Compound  Symmetry  Case  Method  Result  experiment
WSb2O6  Pc  -  DFT (r2SCAN)  theoretical band gap Eg 2.18 eV  WSb2O6 (P-1): band gap 2.42 eV (nanostructure, UV-vis absorption edge of a suspension)
K4WO5  I4  -  DFT (r2SCAN)  bulk elastic modulus 31 GPa  -
Mg5Zn3O8  P4/mmm  -  DFT (r2SCAN)  shear modulus μ 109 GPa; elastic modulus 272 GPa  -
BaSr2CuSbTe2  P6_3/mmc, #194  -  r2SCAN+rVV10  bulk elastic modulus 42 GPa  -
TaMo4Ga  Cmmm, #65  (001) surface plane  DFT (r2SCAN)  surface formation energy 2.44 J m⁻²  -
Y3HfN4  R-3m  -  DFT (r2SCAN)  bulk elastic modulus 195 GPa  -
NbV2S4  P2_1/m, #11  -  DFT (r2SCAN)  cell volume per atom 18.8 Å3/atom  -
YCuC  P4_2/mmc, #131  nonmagnetic calculation  DFT (r2SCAN)  cell volume per atom 15.8 Å3/atom  -
InOCl  Pmmn  -  hybrid DFT (HSE06)  theoretical minimum direct energy gap 4.08 eV; theoretical Eg (with SOC) 3.81 eV  -
Y5Ge3C  P6_3/mcm, #193  -  DFT (PBEsol)  cell volume per atom 21.8 Å3/atom  -
YPd2Si  Pnma  (101) surface  DFT (r2SCAN)  work function Φ 3.08 eV  -
BaCaNi3Ge2  Pmma, #51  (001) surface plane, nonmagnetic calculation  DFT (r2SCAN)  surface formation energy 0.83 J m⁻²  -
BaTi10Tc8Ge2  P4/mmm, #123  -  DFT (r2SCAN)  cell volume per atom 17.2 Å3/atom  -
RuIrP2  P21/m  -  DFT (r2SCAN)  mass per unit volume 10.55 g/cm³; energy relative to competing phases 74 meV per atom; E_coh per atom 5.64 eV per atom; total DOS at the Fermi energy 0.17 per eV per atom  -
RbTeOF5  P1, #1  -  DFT (r2SCAN)  E_f -2.26 eV per atom  -
Hf2TiO6  Cc, #9  -  DFT (r2SCAN)  energy relative to competing phases 38 meV per atom  -
Y2Al2C3  C2/m, #12  -  DFT (r2SCAN)  bulk elastic modulus 114 GPa  -
NaNbO3  R3c  -  derived from the study of a defect (r2SCAN, against HSE06's band edges), and from the study of self-trapping (r2SCAN, with the carrier's self-interaction removed)  energy cost of replacing a hole with a proton -1.65 eV  -
Ta2W2C3  Pmc2_1, #26  -  DFT (r2SCAN)  bulk elastic modulus 329 GPa  -
Ga3SbBr6  P2_1, #4  -  r2SCAN+rVV10  cell volume per atom 32.6 Å3/atom  -
AgAl3AsPS2  Pmc2_1, #26  carriers: holes  HSE06 with spin-orbit coupling where it matters, averaged at 300 K, over all directions  direction-averaged hole mass from HSE06 0.51 m₀  -
Ni3ReTe8  P-3m1, #164  -  DFT (r2SCAN)  net magnetic moment μ 0.00 μB/atom  -
FeGeO3  P1, #1  -  r2SCAN+U  OER overpotential 1.25 V; reaction Gibbs energy ΔG of the OH-to-O step 2.48 eV; OH* binding free energy ΔG_OH 0.23 eV  -
LiCu2Al  Fm-3m, #225  -  DFT (r2SCAN)  net magnetic moment μ 0.00 μB/atom  -